Calculated properties

According to DFT (LDA), a neutral vacancy on the Al sublattice (site 3 of 3) in ordered Ga0.5Al0.5As [P1, no. 1] (pure-element reservoirs, 24-atom supercell) has a formation enthalpy of 3.78 eV. According to DFT-PBEsol, the (110) face of L10 NiPt (d_slab = 7.6 Å) has a magnetic moment of 0.50 μB per atom. At the PBE+D3(BJ) level, AsP3 [R-3m, no. 166] shows a crystallographic density Dx of 4.099 g cm⁻³, a nearest-neighbor distance averaged over all atoms of 2.317 angstrom, an a of 7.060 angstrom, a c lattice constant of 9.450 angstrom, an average distance d_avg from As to the 3 nearest atoms of 2.437 angstrom and an average distance d_avg from P to the 3 nearest atoms of 2.330 angstrom. According to DFT (r2SCAN), a sheet of WMo3Se2Te6 [Pm] (1 layer) (remark: doubtful: it includes the strain energy of another functional's geometry) has a formation energy of -0.31 eV atom⁻¹. At the hybrid DFT (HSE06) level, an atomically thin sheet of BN [P-6m2, no. 187] (3-layer) shows an E_vac − E_VBM of 6.54 eV. At the DFT (r2SCAN) level, ordered Mg0.5Zn0.5 [Amm2, no. 38] shows an average volume per atom of 18.0 A^3/atom. Measurements on BaZrO3 (Pm-3m) find a volume of 14.73 Å³/atom (diffraction). At the SevenNet-l3i5+D3(BJ) (machine-learned potential) level, BaZrO3 [I4/mcm, no. 140] shows an average volume per atom of 15.1 A^3/atom. According to DFT-PBEsol, a neutral vacancy on the Zn sublattice in wurtzite ZnS [P63mc, no. 186] (36-atom supercell) has an average nearest-neighbor outward relaxation at the defect site of -0.081 angstrom and a largest atomic shift in the host crystal of 0.103 angstrom. According to PBE+U, a (001) film of Fe2CoO3 (about 13 Å thick, with Sn for the outermost Fe) has a work function of 3.69 eV. According to DFT (LDA), the (11-20) face of MoIr [P-6m2, no. 187] (d_slab = 6.8 Å) has a nearest-neighbor distance averaged over all atoms of 2.595 angstrom, a slab thickness between the outermost nuclei of 5.323 angstrom and a shortest interatomic distance d_min of 2.562 angstrom. At the PBEsol+D3(BJ) level, an atomically thin sheet of Bi3SbS2Te4 [Cm, no. 8] (2-layer) (remark: doubtful) shows a conduction band minimum below the vacuum level of 4.24 eV. According to DFT (r2SCAN), the (010) surface of Sb4Te5Se [Cm] (4.2 Å film) (remark: doubtful: it includes the strain energy of another functional's geometry) has a surface energy of 0.13 J m⁻². According to DFT-PBEsol, the (11-20) face of InGaNSb [R3m, no. 160] (d_slab = 7.8 Å) has a conduction band minimum below the vacuum level of 4.37 eV. At the TPSS level, CaMgTi4O8 [Amm2, no. 38] shows a calculated VBM–CBM gap of 0.00 eV. According to DFT-PBEsol, a (110) film of ZnCdO2 (about 9 Å thick ({100} on the underlying cubic axes)) has a work function of 4.92 eV. According to DFT-PBEsol, Y substituting for Sc in ScAlO3 perovskite [Pnma] (1 in 8) has a substitution energy E_sub of -0.08 eV. At the PW91 level, the (11-20) face of Ge4Si3C [P3m1, no. 156] (d_slab = 9.5 Å) shows a conduction band minimum below the vacuum level of 4.44 eV. According to DFT-PBEsol, the (001) surface of AlPO4 [P21] (9.0 Å film) has a conduction band minimum below the vacuum level of 4.18 eV. At the DFT (r2SCAN) level, a neutral vacancy on the Ni sublattice (4-fold site) in Ni3S4 [I41/amd, no. 141] (28-atom supercell) shows an average nearest-neighbor outward relaxation at the defect site of 0.060 angstrom and a largest atomic shift in the host crystal of 0.062 angstrom. At the r²SCAN+D3(BJ) level, Al4SbAs3 [P-43m] shows a compression modulus of 72 GPa. When InTeI (P21/c) is measured, the volume is 38.96 Å³/atom (diffraction). According to PBE+D3(BJ), InTeI [P21/c, no. 14] has an average volume per atom of 37.7 A^3/atom. According to DFT-PBEsol, the (100) face of orthorhombic PtSi (d_slab = 5.6 Å) has a DOS within ~0.2 eV of EF of 0.546 states/eV per atom. According to DFT (r2SCAN), the (100) surface of NiBiP [Pca21] (9.0 Å film) (remark: doubtful: it includes the strain energy of another functional's geometry) has a surface energy of 0.39 J m⁻². According to DFT (LDA), NbVSn2O8 [Immm, no. 71] has an average volume per atom of 11.5 A^3/atom. At the DFT (r2SCAN) level, the (010) face of Al2AsN [Cm, no. 8] (d_slab = 5.4 Å) shows an E_vac − E_VBM of 4.89 eV. According to PBE+D3(BJ), Sn substituting for Sb in BiSbSeTe2 [R3m] (under +2.4% of biaxial strain in the (0001) plane, 14.3% Sn) has an a of 4.346 angstrom, a c lattice constant of 28.70 angstrom, an average bond length at the dopant site (6 nearest neighbors) of 3.033 angstrom and a ΔV_atom/V_atom of -0.085 %. At the MACE-MPA-0 (machine-learned potential) level, the (100) face of t-HfO2 (d_slab = 7.1 Å) shows a surface energy of 0.97 J m⁻². As measured, SiO2 (P42/mnm) has an optical gap of 8.75 eV (single crystal, 290 K, optical absorption threshold). At the HSE06@PBE level, orthorhombic tridymite (SiO2) [C2221, no. 20] shows a calculated lowest direct bandgap of 7.295 eV. According to DFT-PBE, the (010) face of PdAg2ZnAl4 [Amm2, no. 38] (d_slab = 7.4 Å) (remark: doubtful: it includes the strain energy of another functional's geometry) has a surface energy of 0.90 J m⁻². At the r²SCAN+D3(BJ) level, a sheet of LiOH [P4/nmm] (2 layers) shows an out-of-plane distance between the outermost atoms of 7.766 angstrom and an average interlayer spacing of 4.161 angstrom. At the PBE+D3(BJ) level, a neutral vacancy on the In sublattice (site 3 of 4) in ordered InTe0.25Se0.5S0.25 [P3m1, no. 156] (pure-element reservoirs, 32-atom supercell) shows a formation enthalpy of 2.63 eV. At the DFT-PBEsol level, the (11-20) face of ordered MgTe0.25Se0.75 [R3m, no. 160] (d_slab = 6.5 Å) shows an E_vac − E_VBM of 5.55 eV.